Computed values

formula & space group & method & formation energy from the elements [eV atom⁻¹] & expt. \\
\hline
NaLi$_2$ & Fd$\bar{3}$m & r²SCAN & 0.04 & - \\
SrTaO$_3$ & I4/mcm & r²SCAN & -3.12 & - \\
SrMgGa3 & I-4m2 & r²SCAN & -0.46 & - \\
Rb$_2$TlAsF$_6$ & Fm$\bar{3}$m & r²SCAN+rVV10 & -2.43 & - \\
Cs$_2$LiAlAs$_2$ & Ibam & GGA-PBEsol & -0.65 & - \\
Ba$_2$CdO$_2$F$_2$ & I4/mmm & r²SCAN+rVV10 & -2.94 & - \\
SnNb2CCl2 & P-3m1 & GGA-PBEsol & -0.88 & - \\
NaSc4P4 & P4/nmm & r²SCAN & -1.48 & - \\
Mg$_2$Hg$_2$In & I4mm & r²SCAN & -0.14 & - \\
Ba$_2$InO$_3$Cl & P4/nmm & r²SCAN+rVV10 & -2.66 & - \\
HgZn$_2$ & P6/mmm & r²SCAN+rVV10 & 0.18 & - \\
Ge$_3$TeI$_2$Br$_2$ & P$\bar{3}$m1 & r²SCAN+rVV10 & -0.30 & - \\
CsPO$_3$ & P2$_1$/c & r²SCAN+rVV10 & -2.50 & formation enthalpy = -1241 kJ/mol (298.15 K, National Bureau of Standards evaluation) \\
AcBi2O4Cl & P4/mmm & r²SCAN & -2.14 & - \\
Fe$_3$Mo$_2$S$_3$ & Imm2 & r²SCAN & 0.01 & - \\
Li$_7$Tl & Fm$\bar{3}$m & r²SCAN & -0.12 & - \\